- ordered SiTe$_{0.875}$Se$_{0.125}$ (R3m): HSE (remark: without spin-orbit coupling) calculated band gap 0.10 eV
- KAgBi$_2$O$_4$ (C2): r²SCAN+rVV10 calculated band gap 1.44 eV
- hexagonal Li2O2 (P63/mmc): HSE calculated band gap 4.45 eV [experimental value: optical gap 3.0 eV (powder, 295 K, UV/Vis diffuse reflectance)]
- CeAuZn (Pnma): r²SCAN calculated band gap 0.00 eV
- LaPdBi$_2$ (P4/nmm): HSE calculated band gap 0.00 eV
- TiO$_2$ (P3$_2$21): HSE calculated band gap 5.24 eV [experimental value: TiO2 (phase not stated): band gap 3.2 eV]
- SrMg$_2$N$_2$ (P$\bar{3}$m1): G0W0 with spin-orbit coupling calculated band gap 3.35 eV
- Ag$_2$ZnSiSeS$_3$ (Cm): r²SCAN calculated band gap 1.37 eV
- AlAsO$_3$ (Pnma): HSE06+D3 calculated band gap 4.89 eV
- NiNb$_2$O$_6$ (C2/c): r²SCAN+U+rVV10 calculated band gap 3.35 eV [experimental value: NiNb2O6 (columbite-type orthorhombic, Pbcn): band gap 2.2 eV]
- LaMg$_2$PN$_4$ (I$\bar{4}$2m): HSE calculated band gap 3.75 eV
- BaGe2O5 (Cmce): HSE calculated band gap 3.98 eV